Calculated properties

Crystal & Symmetry & Case & measured & Method & Remark & Result \\
\hline
Si & I-43m & at 0.5 GPa & Si (phase not stated) at ambient pressure: smallest direct gap 3.4 eV (4.2 K, at the Γ point) & GLLB-SC & - & computed smallest direct gap 2.373 eV \\
CdPbO3 & R32 & - & - & DFT-PBEsol & doubtful & density of states within about 0.2 eV of the Fermi level 0.065 states/eV per atom \\
Pb2LaNbO6 & C2/m & - & - & DFT-PBE & - & computed smallest direct gap 2.076 eV \\
Hf3ZrO8 & Cmmm & - & - & SevenNet-l3i5 (machine-learned potential) & - & lowest optical phonon at the zone centre (negative if imaginary) -205.6 cm⁻¹ \\
HgZnTe2 & R3m & - & - & DFT-PBEsol & - & volume 31.2 Å³ per atom \\
SiSe2 & P6222 & - & SiSe2 (Ibam): volume 28.28 Å³/atom (diffraction) & DFT (r2SCAN) & - & volume 31.7 Å³ per atom \\
BiBa2NbO6 & P4/mmm & - & - & DFT-PBEsol & - & formation energy -2.43 eV per atom \\
SiTeO4 & Cmmm & - & - & DFT (LDA) & - & formation energy -1.93 eV per atom \\
Sr3HfTi2O9 & P4/mmm & +1.6% biaxial strain in the (110) plane & - & DFT (r2SCAN) & - & lattice constant a 4.006 Å; lattice constant c 12.08 Å; density 5.834 g/cm³; mean distance to the nearest neighbour 2.144 Å; shortest distance from Ti to its first shell of neighbours 1.953 Å; longest distance from Ti to its first shell of neighbours 2.003 Å \\
In5Ga3Se5S3 & Pm & - & - & DFT (LDA) & doubtful: it includes the strain energy of another functional's geometry & formation energy -0.53 eV per atom \\
Ga3SbAs2 & P3m1 & - & - & DFT-PBE & - & density 5.145 g/cm³; mean distance to the nearest neighbour 2.520 Å; lattice constant a 4.182 Å; lattice constant c 10.25 Å; mean distance from the Sb site to its 4 nearest neighbours 2.632 Å \\
In5AsSb4 & R3m & - & - & DFT-PBEsol & - & computed band gap 0.00 eV \\